{"formula": "rutile titania", "sg": "P42/mnm, No. 136", "xc": "DFT-PBE", "C33 [GPa]": 471.5, "C44 [GPa]": 114.8, "Poisson's ratio (Voigt–Reuss–Hill average)": 0.276, "longitudinal acoustic velocity (polycrystalline average) [km/s]": 9.232, "speed of sound (shear waves, polycrystal) [km/s]": 5.133, "θD from elastic constants [K]": 772.8, "experiment": "C33 483.95 GPa (rutile, single crystal, 298 K), C44 125 GPa (rutile, single crystal, 293 K), Poisson's ratio 0.29 (rutile), longitudinal speed of sound 9.26 km/s (Voigt-Reuss-Hill average of measured elastic constants), transverse speed of sound 5.4 km/s (rutile, single crystal), Debye temperature 726 K (rutile)"}